AM05 predicts that rock salt lanthanum nitride (Fm-3m) has a volume of 18 Å3/atom. Measurements on it find a volume of 18.30 Å³/atom (diffraction). PBE gives MnP-type PtGe (Pnma) a volume of 17 Å3/atom. Measurements on it find a volume of 16.08 Å³/atom (diffraction). PBE gives TiNiSi (P4/nmm) a volume of 13 Å3/atom. When TiNiSi (Pnma) is measured, the volume is 13.19 Å³/atom (diffraction). SevenNet-0 (machine-learned potential) gives orthorhombic Pd4Co2Si3 (Amm2) a volume of 13 Å3/atom. r²SCAN gives orthorhombic lead metastannate (PbSnO3) (Cmcm) a volume of 14 Å3/atom. Experimentally, PbSnO3 (Fd-3m) has a volume of 15.39 Å³/atom (diffraction). PBE predicts that monoclinic HfSnGe2Si4O16 (C2) has a volume of 17 Å3/atom. PBE gives M'-yttrium tantalate (P2/c) a volume of 13 Å3/atom. Experiment gives it a volume of 12.22 Å³/atom (diffraction). PET-OMat-S (machine-learned potential) predicts that orthorhombic Fe4Co6Mn5Ni (Fmmm) has a volume of 11 Å3/atom. PET-OMat-S (machine-learned potential) gives trigonal GaAlNAs (P3m1) a volume of 17 Å3/atom. MACE-MPA-0 (machine-learned potential) gives tetragonal ZnCdO2 (P4/mmm) a volume of 12 Å3/atom. PBE predicts that rhombohedral Ga4C (R-3m) has a volume of 20 Å3/atom. PBE predicts that monoclinic NaCaHSiO4 (P21) has a volume of 12 Å3/atom. Experimentally, it has a volume of 11.62 Å³/atom (diffraction). revPBE+D3(BJ) gives B3 aluminium phosphide a volume of 20 Å3/atom. PET-OMat-S (machine-learned potential) predicts that ilmenite NiTiO3 (R-3) has a volume of 10 Å3/atom. Experimentally, it has a volume of 10.11 Å³/atom (diffraction). WC gives rhombohedral aluminium sulfide (Al2S3) (R-3c) a volume of 17 Å3/atom. PBEsol predicts that orthorhombic AgTaS3 (Pnma) has a volume of 22 Å3/atom. Experimentally, AgTaS3 (Cmc21) has a volume of 18.39 Å³/atom (diffraction). LDA gives hcp ruthenium metal (P63/mmc) a volume of 13 Å3/atom. Experiment gives it a volume of 13.57 Å³/atom (diffraction). LDA gives white tin (tin) a volume of 26 Å3/atom. Experiment gives it a volume of 27.05 Å³/atom (diffraction). PBE gives cubic In4Sb3As (P-43m) a volume of 35 Å3/atom. PBEsol gives cubic Al3BP4 (P-43m) a volume of 18 Å3/atom. PET-OMat-S (machine-learned potential) gives hexagonal Rh3CuPd2 (P-62m) a volume of 14 Å3/atom. LDA predicts that rhombohedral Hg2STe (R3m) has a volume of 29 Å3/atom. PBE predicts that rhombohedral NiPt (R-3m) has a volume of 14 Å3/atom. PBE predicts that chalcopyrite cadmium silicon arsenide has a volume of 25 Å3/atom. PET-MAD-S 1.6 (machine-learned potential) predicts that orthorhombic Na2AlGaF8 (Amm2) has a volume of 12 Å3/atom. PBEsol predicts that LaAl2Ge2 (P-3m1) has a volume of 23 Å3/atom. When it is measured, the volume is 22.43 Å³/atom (diffraction). PBE+D3(BJ) gives W3MoTe7Se (Pm) a volume of 24 Å3/atom. optB88-vdW predicts that HfZr2TiTe8 (P2/m) has a volume of 30 Å3/atom. LDA gives monoclinic InGaN2 (Pm) a volume of 13 Å3/atom. PBE predicts that bct carbon (I4/mmm) has a volume of 6 Å3/atom. As measured, C (Fd-3m) has a volume of 5.67 Å³/atom (323 K, diffraction). SevenNet-l3i5 (machine-learned potential) gives MnP (Pnma) a volume of 12 Å3/atom. In experiments on it, the volume is 12.34 Å³/atom (diffraction). r²SCAN gives rhombohedral K2O6BrCl (R3m) a volume of 17 Å3/atom.